r2SCAN+D3(BJ) run on C5H8Cl8Nb2O5 (P21/c) finished: calculated smallest direct gap = 2.713 eV
HSE06 run on Ag6Si2O7 (P2/c, no. 13) finished: calculated smallest direct gap = 1.698 eV
HSE06@PBE run on GeSiO4 (C222_1, no. 20), biaxially strained by +1.5% in the (010) plane, cell otherwise fixed finished: calculated smallest direct gap = 6.308 eV
HSEsol run on Au2TlPO4 (I-42m, no. 121) finished: calculated smallest direct gap = 1.981 eV, median energy of the optical transitions = 7.203 eV
HSE06 run on Al2GaAs3 (P3m1, no. 156), (0001) biaxial strain, ε = +2.4% finished: calculated smallest direct gap = 1.587 eV, hole mass (harmonic mean over directions) = 0.214 m_e, energy relative to the unstrained cell = 12.94 meV/atom, mean in-plane stress, positive in tension = 3.741 GPa
PBEsol+SOC run on TlSbF6 (R-3, no. 148), constrained to the TlUF6 lattice finished: calculated smallest direct gap = 4.475 eV
r2SCAN0 run on FeGe2C6P6 (P-31m, no. 162) finished: calculated smallest direct gap = 2.135 eV
PBEsol run on MoW3O12 (Pmmm, no. 47), biaxially strained by +1.6% in the (010) plane, cell otherwise fixed finished: calculated smallest direct gap = 0.324 eV
HSE06+D3 run on HP1-SiS2, under uniaxial strain of -2.4% in the [001] direction finished: calculated smallest direct gap = 4.510 eV, hole mass (harmonic mean over directions) = 1.426 m_e, energy relative to the unstrained cell = 2.384 meV/atom, uniaxial stress, positive in tension = -1.255 GPa
LDA run on C8H10ClNO (P-1, no. 2) finished: calculated smallest direct gap = 2.794 eV
HSE06 run on Be2HgMgTe4 (R3m, no. 160) finished: calculated smallest direct gap = 1.667 eV, hole mass (harmonic mean over directions) = 0.288 m_e
B3LYP run on NiPtTi2Si2 (R3m, no. 160) finished: calculated smallest direct gap = 2.246 eV
B3LYP run on SnTi4S10 (C2/m, no. 12) finished: calculated smallest direct gap = 1.399 eV
HSE06 run on Cd5MgSeTe5 (P3m1, no. 156) finished: calculated smallest direct gap = 1.578 eV, hole mass (harmonic mean over directions) = 0.285 m_e
HSE06 run on HfSiO4 (I4_1/amd, no. 141), biaxially strained by +1% in the (001) plane, cell otherwise fixed finished: calculated smallest direct gap = 7.509 eV, energy relative to the unstrained cell = 3.011 meV/atom, mean in-plane stress, positive in tension = 4.890 GPa
GW (G₀W₀@PBEsol) run on Al8GaInAs4P6 (Pm, no. 6) finished: calculated smallest direct gap = 1.890 eV
rev-vdW-DF2 run on H3Se2 (P1, no. 1) finished: calculated smallest direct gap = 2.508 eV
HSE06 run on SnLiNO (Pmmn, no. 59) finished: calculated smallest direct gap = 2.385 eV
r2SCAN run on TiLa2SrO6 (R-3, no. 148), constrained to the SrLa2SnO6 lattice finished: calculated smallest direct gap = 3.547 eV
r2SCANh run on Pb3MgSe2Te2 (Cmm2, no. 35) finished: calculated smallest direct gap = 1.240 eV
HSE06 run on MgCl2, sheet finished: calculated smallest direct gap = 7.487 eV, hole mass (harmonic mean over directions) = 0.958 m_e
SOGGA11-X run on Sb2O3 (P6_3mc, no. 186), under 8 GPa finished: calculated smallest direct gap = 3.060 eV; vs lab value: Sb2O3 (Pccn): optical gap = 3.32 eV (taking the transition as direct, at an unstated temperature, by diffuse reflectance, on a powder)
revTPSS run on WLiNa2O3Br3 (R3, no. 146) finished: calculated smallest direct gap = 2.852 eV
HSE06 run on SiO2 (P6_322, no. 182), under uniaxial strain of -2.4% in the [11-20] direction finished: calculated smallest direct gap = 7.434 eV, median energy of the optical transitions = 15.85 eV; vs lab value: unstrained SiO2 (P42/mnm): optical gap = 8.75 eV (single crystal, 290 K, optical absorption threshold)
HSE06+D3(BJ) run on SO3 (P21/c), +6.75% shear strain between [001] and [010] finished: calculated smallest direct gap = 7.586 eV, median energy of the optical transitions = 13.16 eV
HSE06 run on SnCaC2O6 (R-3, no. 148), (0001) biaxial strain, ε = -1.5% finished: calculated smallest direct gap = 4.662 eV, hole mass (harmonic mean over directions) = 3.103 m_e, energy relative to the unstrained cell = 2.235 meV/atom, mean in-plane stress, positive in tension = -1.627 GPa
TASK run on Rb5CuBiAs (R3m) finished: calculated smallest direct gap = 2.164 eV
HSE06 run on GeSb6S10 (R-3m, no. 166), under 1 GPa finished: calculated smallest direct gap = 0.665 eV
TPSS run on Al2B4As3PSb2 (Cm, no. 8), under uniaxial strain of -3% in the [010] direction (remark: doubtful: the gap is so narrow that the bands may be crossed or inverted) finished: calculated smallest direct gap = 0.281 eV
r2SCAN run on Ge2Bi2Se5, sheet, strained +0.5% along both in-plane axes finished: calculated smallest direct gap = 0.956 eV
HSE06 run on LiAgIn2Se4 (I-4) finished: calculated smallest direct gap = 1.804 eV, shear modulus (Hill average) = 15.22 GPa, Young's modulus (Hill average) = 40.44 GPa, elastic constant C11 = 50.72 GPa, elastic constant C12 = 31.74 GPa, elastic constant C13 = 34.16 GPa
HSE12 run on AlCdAsTe (R3m, no. 160) finished: calculated smallest direct gap = 1.394 eV, hole mass (harmonic mean over directions) = 0.258 m_e